Within DFT (r2SCAN), BiAlO4 (Cmmm, no. 65) is found to have a K0 of 195 GPa.

MgSrBa2S4 (Cmmm, no. 65) was studied in WC (remark: doubtful), where its hole conductivity effective mass (directional harmonic mean) equals 0.637 m0.

Zn2IrY3 (P4/mmm, no. 123) was studied in DFT (r2SCAN), where its mean density of states in a window of roughly ±0.2 eV centred on EF equals 0.611 states/eV per atom, its directionally averaged bare plasma frequency equals 4.334 eV, its intraband plasma energy for polarisation parallel to the basal plane equals 4.787 eV, its c-axis Drude plasma frequency equals 3.244 eV, its ρ × λ (directional average) equals 14.88 10⁻¹⁶ Ω m² and its ρλ perpendicular to the c-axis equals 12.66 10⁻¹⁶ Ω m².

Within DFT (r2SCAN), Mg3Rb2GeP4 (C222, no. 21) is found to have a CBM effective mass of 0.46 m0.

Within DFT (PBEsol), Al2GaP2As (P3m1, no. 156) (+2% axial strain along [11-20] at fixed cross-section) is found to have a calculated direct band gap of 1.315 eV.

AlGaInAs3 (Cm, no. 8) was studied in DFT (PBEsol), where its ΔHf equals -0.3 eV per atom.

Ba2P (Pnnm, no. 58) was studied in DFT (PBEsol) (remark: without LO-TO splitting), where its top zone-centre optical mode equals 191 1/cm.

Within CHGNet 0.3.0 (machine-learned potential), In2AlP3 (P-3m1) (-2% biaxial strain in the (0001) plane) is found to have an energy relative to the unstrained structure of 4.056 meV per atom and a mean in-plane normal stress in the tension-positive convention of -1.756 GPa.

Within OFR2, GaAl3P3As (Pmm2) is found to have a ΔHf of -0.6 eV per atom.

RuInAs (P-62m, no. 189) was studied in DFT (LDA), where its mean density of states in a window of roughly ±0.2 eV centred on EF equals 0.724 states/eV per atom.

Ca2Rb2AsSb (P4mm, no. 99) was studied in DFT (PBEsol), where its largest normal-mode wavenumber at the simulation cell's Brillouin-zone center equals 237.0 1/cm.

Al3BP3As (Pmm2, no. 25) was studied in DD-RSH-CAM, where its calculated band gap equals 1.5 eV.

YMg5 (Cmmm, no. 65) (sheared by +2.4% between the [001] and [100] axes) was studied in AM05, where its calculated band gap equals 0.0 eV.

Within hybrid DFT (HSE06), Al3GaN4 (Cm, no. 8) is found to have a calculated direct band gap of 4.909 eV. In experiments on Al0.75Ga0.25N (alloy, wurtzite, P63mc), the band gap is 5.25 eV (film, 300 K, deep-UV photoluminescence).

Within DFT (PBEsol), AgCo2Ti2 (Immm, no. 71) (remark: without LO-TO splitting) is found to have a top zone-centre optical mode of 311 1/cm.

InNiGe (F-43m, no. 216) was studied in DFT (r2SCAN), where its ΔHf equals -0.1 eV per atom.

Within DFT (r2SCAN), In2Ag3Ni (Pm, no. 6) (in the AuAg3In2 lattice) is found to have a nearest-neighbor distance averaged over all atoms of 2.763 angstrom and a ⟨dNN⟩ (Ni site, 12-fold coordination) of 2.930 angstrom.

zircon-type scandium vanadate (I41/amd, no. 141) was studied in DFT (LDA), where its calculated band gap equals 2.6 eV. As measured, ScVO4 (I41/amd) has an optical gap of 3.49 eV (77 K, lowest band of the luminescence excitation spectrum).

Fe2MnSi3 (Cmmm, no. 65) was studied in DFT (PBEsol), where its vL (polycrystal) equals 7.866 km/s, its isotropic aggregate VS equals 4.488 km/s and its Debye temperature derived from elastic moduli equals 633.7 K.

MoNb4CN4 (P3m1) was studied in DFT (r2SCAN), where its phonon-limited in-plane resistivity ρab at 300 K equals 34.22 μΩ·cm, its phonon-limited resistivity along the c axis at 300 K equals 851.6 μΩ·cm, its electron-phonon interaction constant lambda equals 0.322 and its electronic MFP λe (T = 300 K) equals 5.329 nm.

Ru2Ta2CN (Pm, no. 6) was studied in DFT (r2SCAN), where its ΔHf equals -0.3 eV per atom.

MoZrCN (P-6, no. 174) was studied in DFT (PBEsol), where its elastic tensor component C33 equals 512.7 GPa, its elastic tensor component C44 equals 114.8 GPa, its Poisson's ratio (Hill) equals 0.314, its vL (polycrystal) equals 7.292 km/s, its isotropic aggregate VS equals 3.796 km/s and its Debye temperature derived from elastic moduli equals 554.1 K.

Ge3Si11 (R3m, no. 160) was studied in DFT (PBEsol), where its calculated band gap equals 0.4 eV.

Within DFT (r2SCAN), Hg2Zn3S2Te3 (R3m) (-1% biaxial strain in the (10-10) plane) is found to have a lowest optical-branch frequency at the BZ center (negative for an imaginary mode) of 17.60 1/cm.